DFT results

With r2SCAN+D3(BJ), we obtain for Zr<sub>2</sub>Pt<sub>3</sub>Al (R-3m) a volume of 16.8 Å³/atom.
With HSE12s+SOC, we obtain for W2Ag2CuAl3 (P4mm) a volume of 15.3 Å³/atom.
With BEEF-vdW, we obtain for CuInSn<sub>2</sub>O<sub>6</sub> (R3) a volume of 13.1 Å³/atom.
Calculations on AgLi2LaP2 (P-3m1) (-3% uniaxial strain along [0001]) with r2SCAN yield a volume of 17.9 Å³/atom.
With r2SCAN+rVV10, we obtain for Zr2HfNbSe8 (C2/m) a volume of 24.5 Å³/atom.
Calculations on Li<sub>4</sub>SrAs<sub>2</sub> (R-3m) with LDA yield a volume of 18.1 Å³/atom.
With PET-MAD-S 1.6 (machine-learned potential), we obtain for Hf<sub>2</sub>ZrGa<sub>3</sub>Al<sub>6</sub> (Fmmm) (biaxial ε<sub>∥</sub> = +0.8%, (001) plane) a volume of 17.5 Å³/atom.
With PET-OMat-S (machine-learned potential), we obtain for Ru2HfGe2 (I4/mmm) a volume of 16.8 Å³/atom.
With HISS+SOC, we obtain for YZr<sub>2</sub>Rh (P4mm) (remark: doubtful: it relaxed to a cell whose proportions differ from the given one's by over 8%) a volume of 22.8 Å³/atom.
As measured, CsPbBr3 (Pnma) has a volume of 39.66 Å³/atom (293 K, diffraction). Calculations on CsPbBr<sub>3</sub> (I4/mcm) with MACE-MPA-0 (machine-learned potential) yield a volume of 42.3 Å³/atom.
With PBEsol+D3(BJ), we obtain for CuPt-ordered In<sub>0.5</sub>Al<sub>0.5</sub>P (at p = 3 GPa) a volume of 21.8 Å³/atom.
Calculations on CdSiP2 (I-42d) with LDA yield a volume of 20.4 Å³/atom.
With HSEsol, we obtain for Ti<sub>3</sub>FeRh<sub>2</sub> (P4/mmm) a volume of 13.7 Å³/atom.
With HSE06, we obtain for ordered MgHfAs<sub>0.5</sub>P<sub>1.5</sub> (Pm) (at p = 6 GPa) a volume of 18.1 Å³/atom.
Calculations on NaGaSnO<sub>4</sub> (I-4) with r2SCAN yield a volume of 15.9 Å³/atom.
With PET-MAD-S 1.6 (machine-learned potential), we obtain for BaZn<sub>2</sub>SnGe (Imm2) a volume of 23.7 Å³/atom.